Compound; Space group; measured; Theory; Remark; V/N [Å3/atom]
strontium silver germanide Sr2AgGe2; C2/m; -; PBEsol; -; 25.2
La6CSb2; Fm-3m; -; r2SCAN; -; 29.3
NiAs-type MoN; -; MoN (P63mc): volume 10.01 Å³/atom (diffraction); HSE06; -; 9.7
HfZr2PtAuNiAl3; Imm2; -; HSEsol; -; 16.9
Ta-Mo-Ga compound Ta2MoGa; P4/mmm; -; r2SCAN; -; 16.5
Cd2GeSe4; I-42m; -; HSE06; -; 29.0
Ru-Ga-Al compound Ru3GaAl2; Cmmm; -; r2SCAN; -; 13.3
gallium niobium oxide GaNbO4; P2/c; GaNbO4 (C2): volume 12.59 Å³/atom (diffraction); HSE06; -; 10.6
V-Mo-Pt-Pd compound VMoPt12Pd2; I4/mmm; -; MACE-MPA-0 (machine-learned potential); -; 15.5
Mn-Fe-Co-Ni compound Mn3Fe6CoNi5; Cm; -; r2SCAN; doubtful; 11.8
iron nickel boride FeNi2B2; C2/m; -; PBEsol; -; 8.5
tantalum gallium boride Ta4GaB; P4/mcc; -; PET-MAD-S 1.6 (machine-learned potential); -; 15.2